Computed values

Crystal, Symmetry, Case, measured, Method, Mean atomic volume [Å³/atom]
ordered Ge0.1Si0.9, "I-4, No. 82", -, -, Tersoff (force field), 20.3
ordered Ba0.5Ca0.5TiO3, "P4/mmm, No. 123", -, -, rigid-ion Morse (force field), 12.1
NbTi5C3N3, "Cm, No. 8", -, -, PET-OMat-S (machine-learned potential), 10.2
MoTiCaO6, "P312, No. 149", -1% [0001] uniaxial strain, -, PBEsol, 12.4
vacancy-ordered double perovskite cesium hexaiodotellurate(IV), -, -, -, MACE-MPA-0+D3(BJ) (machine-learned potential), 45.3
Ru2N, "R-3m, No. 166", -, -, r2SCAN, 11.0
Ca3GeO, "Imma, No. 74", -, Ca3GeO (Pm-3m): volume 21.14 Å³/atom (diffraction), PBEsol, 20.5
Zn2SrSb2, "P-3m1, No. 164", +1.5% [11-20] uniaxial strain, unstrained Zn2SrSb2 (P-3m1): volume 27.06 Å³/atom (diffraction), RPBE, 29.6